DFT results

Calculations on Bi3SbSeTe5 (Pm, No. 6) (-2.4% uniaxial strain parallel to [100]) with PBE+D3(BJ) (remark: doubtful: the gap is so narrow that the bands may be inverted) yield a harmonic average of the effective mass of holes over crystal directions of 0.096 m0.
Calculations on sillimanite (Al2SiO5) (Pnma, No. 62) (+1% uniaxial strain parallel to [001]) with PBEsol yield a volume of 10.5 Å3/atom. Measurements on unstrained Al2SiO5 (Pnma) find a volume of 10.37 Å³/atom (diffraction).
With PBE, we obtain for YIn2GaO6 (R3, No. 146) an elastic constant C13 of 90.35 GPa, an elastic constant C33 of 195.7 GPa, an elastic constant C44 of 54.94 GPa, a VRH Poisson's ratio of 0.326, a longitudinal sound velocity v_l (polycrystalline) of 5.949 km/s and a polycrystalline transverse sound velocity of 3.023 km/s.
With PET-MAD-S 1.6+D3(BJ) (machine-learned potential), we obtain for Li2CuSb (F-43m, No. 216) (biaxial ε_∥ = -1%, (001) plane) a strain energy of 0.726 meV/atom and a direction-averaged in-plane stress σ_ip (positive for tension) of -0.773 GPa.
Calculations on La2CoTiS6 (P4/mmm, No. 123) with MACE-MPA-0 (machine-learned potential) yield a lowest ω_opt(Γ) (< 0 if imaginary) of -160.3 cm^-1.
With r2SCAN, we obtain for Nb5C6 (P63/mcm) a volume of 12.0 Å3/atom.
Calculations on LaCrO3 (Pnma, No. 62) (spin-unpolarized) with PBE yield a volume of 11.5 Å3/atom. Experimentally, LaCrO3 (Pnma) has a volume of 11.68 Å³/atom (11 K, diffraction).
With revTPSS, we obtain for Al3B3N4Sb2 (P3m1) (remark: doubtful: it includes the strain energy of another functional's geometry) a formation enthalpy of 0.08 eV atom⁻¹.
Calculations on cubic TiO2 (Fm-3m, No. 225) with PBEsol0 yield a computed band gap E_g of 3.30 eV. Measurements on TiO2 (phase not stated) find a band gap of 3.0 eV (bulk).
With vdW-DF, we obtain for TaNb5Mo6Al4 (C2, No. 5) (remark: doubtful: it includes the strain energy of another functional's geometry) a formation enthalpy of -0.20 eV atom⁻¹.
With PBEsol, we obtain for ordered Hf0.75Zr0.25 (Pmm2, No. 25) (biaxial ε_∥ = +2.4%, (010) plane) a density of states within about 0.2 eV of the Fermi energy of 0.807 states/eV per atom, a mean Fermi velocity ⟨v_F⟩ of 3.443 10⁵ m/s, a strain energy of 14.77 meV/atom and a direction-averaged in-plane stress σ_ip (positive for tension) of 4.452 GPa.
Calculations on ScPO4 (I-4, No. 82) (biaxial ε_∥ = +1.6%, (001) plane) with PBE yield a computed band gap E_g of 5.05 eV. As measured, unstrained ScPO4 (I41/amd) has an optical gap of 7.5 eV (powder, exciton peak in VUV luminescence excitation spectrum).
Calculations on ordered TiIn0.25Al0.75 (Cmmm, No. 65) with PET-OMAD-S (machine-learned potential) yield a volume of 16.4 Å3/atom.
With PBE, we obtain for RhCo (P-6m2, No. 187) (biaxial ε_∥ = +2%, (0001) plane) a volume of 13.2 Å3/atom.
Calculations on Pt (P = 4 GPa) with GFN1-xTB (tight binding) yield a volume of 17.0 Å3/atom. When Pt (Fm-3m) at ambient pressure is measured, the volume is 15.08 Å³/atom (diffraction).
With PBEsol, we obtain for Ti2Ru3RhAl2 (P4/mmm, No. 123) (biaxial ε_∥ = +1%, (001) plane) a volume of 14.0 Å3/atom.